Within SCC-DFTB+LJ (tight binding), C10H18 (space group P21/c) (at 0.5 GPa) is found to have a CBM effective mass of 1.76 m_0.

Rb2CdPb (space group Cmcm) was studied in GGA-PBEsol, where its volume equals 41.5 Å3/atom.

trigonal Au3 In2 Ni1 Sn3 (space group P3m1, trigonal) was studied in r²SCAN, where its density equals 10.06 g cm⁻³, its mean NN distance equals 2.731 Å, its unit-cell parameter a equals 4.564 Å, its lattice constant c equals 11.30 Å and its mean Ni-site bond distance (CN = 10) equals 2.960 Å.

In experiments on unstrained Ti6O (P-31m), the volume is 15.43 Å³/atom (diffraction). Ti6O (space group P-31m) (-3.6% biaxial strain in the (11-20) plane) was studied in PET-MAD-S 1.6 (machine-learned potential), where its volume equals 14.8 Å3/atom.

hexagonal Al1 Ba6 Pb1 Sb1 (space group P-6, hexagonal) was studied in PET-OMat-S (machine-learned potential), where its enthalpy of formation equals -0.49 eV atom⁻¹.

HfVSn2S8 (space group P3m1) (-0.5% biaxial strain in the (0001) plane) was studied in r2SCAN+D3(BJ), where its total magnetic moment per atom equals 0.08 μ_B/atom.

Within GGA-PBEsol, Fe5WSi4 (space group P4/mmm) is found to have a second-order elastic constant C33 of 474.6 GPa, a second-order elastic constant C44 of 140.0 GPa, a Poisson's ratio (Voigt–Reuss–Hill average) of 0.275, a longitudinal sound velocity vl (polycrystalline) of 7.230 km/s, an isotropic aggregate VS of 4.026 km/s and a θD from the mean sound velocity of 606.3 K.

tetragonal As2 Ce1 Co1 Ni1 (space group P4/nmm, tetragonal) was studied in r²SCAN, where its volume equals 16.0 Å3/atom.

orthorhombic Hf1 Si4 Ti2 W1 (space group Pmm2, orthorhombic) (at 3 GPa) was studied in vdW-DF3-opt2, where its density of states within about 0.2 eV of the Fermi energy equals 0.476 states/eV per atom.

When unstrained VPt3 (I4/mmm) is measured, the volume is 14.58 Å³/atom (diffraction). Within SevenNet-0 (machine-learned potential), D022 VPt3 (space group I4/mmm) (+1.2% biaxial strain in the (001) plane) is found to have a volume of 15.1 Å3/atom.

Measurements on MgH2 (P42/mnm) find a volume of 10.27 Å³/atom (diffraction). rutile-type MgH2 was studied in PBEsol+D3(BJ), where its volume equals 9.6 Å3/atom.

Within r²SCAN, orthorhombic C1 N1 Rb1 (space group Pmmn, orthorhombic) is found to have a static k value of 4.5.